Compound, Space group, System, Method, Remark, Result, experimental value
cubic thallium manganese chloride, -, -, r2SCAN meta-GGA, -, lattice constant a 4.999 Å; density 4.861 g/cm³; mean distance to the nearest neighbour 2.706 Å, "a = 5.025 Å (G0, cubic perovskite, 297 K); TlMnCl3 (phase not stated): density 4.74 g/cm³ (297 K, immersion in n-dodecane)"
ordered MgSe0.8Te0.2, R3m, -, GAM, -, energy of formation -0.73 eV per atom, -
SnH3BrClF, Pnma, -, HSE06+D3(BJ), -, computed band gap 4.15 eV, -
PdZrF6, R-3, -, DFT (PBEsol), doubtful: it relaxed to a cell whose proportions differ from the given one's by over 8%, volume 16.5 Å³ per atom, -
carbon dioxide, Cmce, -, optB86b-vdW, without LO-TO splitting, top optical phonon 2348 cm⁻¹, "CO2 (alpha-CO2 (cubic), Pa-3): highest zone-centre phonon 2344 cm⁻¹ (film, 65 K, infrared transmission spectroscopy)"
SrCa3Po4, Pm-3m, +1.5% biaxial strain in the (110) plane, mTASK, -, computed band gap 3.00 eV, -
Ti4C2SnPb, P2/m, -, r2SCAN+SOC, -, volume 15.4 Å³ per atom, -
Sc2AlNbO7, Cm, -, HSE12, -, median energy of the optical transitions 10.39 eV, -
zinc-blende SiGe, F-43m, +2% uniaxial strain along [001], OFR2, -, "hole mass (harmonic mean over directions) 0.158 m_e; energy relative to the unstrained cell 2.858 meV/atom; uniaxial stress, positive in tension 2.325 GPa", -
Tl2GeSe3, P-1, -1.5% (001) biaxial strain, GLLB-SC, -, computed band gap 1.95 eV, "unstrained Tl2GeSe3 (triclinic, P-1): band gap 1.7 eV"
Ge, P43212, -0.5% biaxial strain in the (001) plane, r2SCAN+rVV10, -, volume 20.6 Å³ per atom, unstrained Ge (P43212): volume 20.45 Å³/atom (diffraction)
Nb5Ir, C2/m, -, HISS, -, volume 17.0 Å³ per atom, -